Calculated properties

formula, space group, case, functional, result, observed
TiNi7, P-6m2, on the lattice of VNi7, mBEEF, max. atomic spin moment m_s 0.718 μB, -
α-manganous sulfate, -, (001) in-plane biaxial strain of -2.4%, DFT-PBEsol, max. atomic spin moment m_s 4.075 μB; total energy per atom referenced to zero strain 5.806 meV per atom; avg. in-plane stress (+ = tension) -3.241 GPa, "MnSO4 (Cmcm): ordered moment 4.8 μB (for Mn, at 4.2 K, by neutron diffraction, on a polycrystal)"